{"compound": "Sn₂CuPd₃", "space_group": "P4/mmm", "method": "r2SCAN-L", "enthalpy of formation [eV per atom]": -0.26}
{"compound": "Al₃AuZr₃Si₂", "space_group": "P-62m", "method": "GGA-PBEsol", "elastic modulus C33 [GPa]": 201.7, "elastic modulus C44 [GPa]": 86.29, "Poisson's ratio from the Hill-averaged bulk and shear moduli": 0.329, "polycrystalline P-wave velocity [km/s]": 5.629, "v_t (polycrystal) [km/s]": 2.841, "Debye temperature derived from elastic moduli [K]": 368.4}
{"compound": "Al₂InP₃", "space_group": "I-4m2", "system": "uniaxial [001] strain of +3%, laterally clamped", "method": "GFN1-xTB (tight binding)", "energy relative to the unstrained structure [meV atom⁻¹]": 5.964, "uniaxial tensile stress (negative in compression) [GPa]": 2.736}
{"compound": "Y3TiRu4", "space_group": "P4/mmm", "method": "r2SCAN meta-GGA", "cell volume per atom [Å³ per atom]": 18.1}
{"compound": "TaAgCs₂Se₄", "space_group": "Fddd", "system": "+1% strain applied along the [010] axis", "method": "optPBE-vdW", "energy relative to the unstrained structure [meV atom⁻¹]": 0.151, "uniaxial tensile stress (negative in compression) [GPa]": 0.151}
{"compound": "HfLi₂Cl₆", "space_group": "R-3", "method": "SevenNet-l3i5+D3(BJ) (machine-learned potential)", "softest optical mode frequency at q = 0 (negative if unstable) [1/cm]": 77.46}
{"compound": "Na4Br3I", "space_group": "Pm-3m", "method": "PBE0", "polycrystalline shear modulus in the Voigt-Reuss-Hill approximation [GPa]": 11.04, "E_Hill [GPa]": 27.74, "elastic modulus C11 [GPa]": 38.23, "elastic modulus C12 [GPa]": 9.36, "elastic modulus C44 [GPa]": 9.21, "Poisson's ratio from the Hill-averaged bulk and shear moduli": 0.257}
{"compound": "InHf₅", "space_group": "P4/mmm", "method": "N12", "electronic DOS in a window of about ±0.2 eV centered on the Fermi energy [states/eV per atom]": 1.288}
{"compound": "CuNa₂As", "space_group": "Cmcm", "system": "uniaxial [001] strain of +2%, laterally clamped", "method": "r2SCAN meta-GGA", "softest optical mode frequency at q = 0 (negative if unstable) [1/cm]": 91.17}
{"compound": "ordered CdSe₀.₅Te₀.₅", "space_group": "I-42d", "method": "r2SCAN meta-GGA", "ω_max(Γ) of the simulation cell [1/cm]": 178.2}
{"compound": "BeCa₃N₂O", "space_group": "P4/mmm", "method": "HSE06 hybrid DFT", "calculated band-gap energy [eV]": 2.26}
{"compound": "Al₂Cu₂SSe₃", "space_group": "C2", "method": "HSE06 hybrid DFT", "cell volume per atom [Å³ per atom]": 21.1}
{"compound": "Ca2Mg2PAsI2", "space_group": "P2/m", "method": "HSE06 hybrid DFT", "calculated band-gap energy [eV]": 1.63}
{"compound": "Al₂Ga₃TlP₆", "space_group": "P3m1", "method": "HSE06 hybrid DFT", "calculated minimum vertical band gap [eV]": 1.339}
{"compound": "Mg₃BeSeTeS₂", "space_group": "Cm", "system": "uniaxial [010] strain of +1.6%, laterally clamped", "method": "DD-r2SCANH+SOC", "calculated minimum vertical band gap [eV]": 4.100}
{"compound": "AlGaBaS₄", "space_group": "P4/nbm", "method": "r2SCAN+D4", "electron band mass [m₀]": 0.40}
{"compound": "Al₆As₅Sb", "space_group": "P3m1", "system": "(0001) biaxial strain, ε = +3%", "method": "GFN1-xTB (tight binding)", "cell volume per atom [Å³ per atom]": 23.1}
{"compound": "CdKI₂Br", "space_group": "P4/mmm", "method": "DFT-LDA", "cell volume per atom [Å³ per atom]": 36.5}
{"compound": "ZnTeO₄", "space_group": "P2/c", "system": "external pressure of 4 GPa", "method": "r2SCAN+D3(BJ)-ATM", "cell volume per atom [Å³ per atom]": 10.8}
{"compound": "D03 GaFe₃", "system": "external pressure of 6 GPa", "method": "r2SCAN meta-GGA", "total magnetic moment per atom [μB per atom]": 1.88}
{"compound": "SnZr₂Se₃Te₃", "space_group": "P3m1", "system": "in the Zr₂TiSe₃Te₃ lattice", "method": "rVV10", "avg. NN distance r_NN [Å]": 2.817, "mean bond length between the Sn site and its 6 nearest neighbours [Å]": 2.948}
{"compound": "AlGaIn₂N₄", "space_group": "P3m1", "method": "HSE06 hybrid DFT", "softest optical mode frequency at q = 0 (negative if unstable) [1/cm]": 71.78}
{"compound": "Cd2SnSiP4", "space_group": "I-4", "method": "r2SCAN+SOC", "hole effective mass (harmonic mean over directions) [m₀]": 0.309}
{"compound": "AlLiSe₂", "space_group": "I-42d", "method": "evGW0@r2SCAN", "calculated band-gap energy [eV]": 4.63, "lab value": "AlLiSe2 (Pna21): band gap = 3.6 eV (powder, optical band gap)"}
{"compound": "Ga₂RhRu", "space_group": "P4/mmm", "method": "GGA-PBEsol", "electronic DOS in a window of about ±0.2 eV centered on the Fermi energy [states/eV per atom]": 0.369, "average v_F [10⁵ m/s]": 5.886, "polycrystalline shear modulus in the Voigt-Reuss-Hill approximation [GPa]": 100.7, "E_Hill [GPa]": 262.4, "elastic modulus C11 [GPa]": 356.1, "elastic modulus C12 [GPa]": 150.1}
{"compound": "ZnGaInO₄", "space_group": "R3m", "method": "r2SCAN meta-GGA", "cell volume per atom [Å³ per atom]": 11.7}
{"compound": "Mg₃HgS₂Te₂", "space_group": "P3m1", "method": "HSE06 hybrid DFT", "calculated band-gap energy [eV]": 1.30}
{"compound": "TiBaS₃", "space_group": "Cmmm", "method": "PET-OMat-S (machine-learned potential)", "enthalpy of formation [eV per atom]": -1.59}
{"compound": "ordered MgSe₀.₅Te₀.₅", "space_group": "P3m1", "method": "HSE06 hybrid DFT", "calculated band-gap energy [eV]": 2.63}
{"compound": "ZnTe", "method": "MS2", "calculated minimum vertical band gap [eV]": 1.609, "lab value": "band gap = 2.28 eV (298 K)"}
{"compound": "RbTlIn2Cl4", "space_group": "P2/m", "method": "PET-OMAD-S (machine-learned potential)", "cell volume per atom [Å³ per atom]": 32.1}
{"compound": "L21 AlCo₂Mn", "method": "PBEsol+DMFT", "largest lasting magnetic moment of any d shell in the paramagnetic regime [Bohr magnetons]": 3.237, "largest instantaneous d-shell moment m_inst [Bohr magnetons]": 3.461}